First-principles data

Crystal & Symmetry & Method & Mean atomic volume [Å³/atom] & measured \\
\hline
strontium pyrophosphate & #62 & r2SCAN+rVV10 & 14.2 & volume 14.34 Å³/atom (diffraction) \\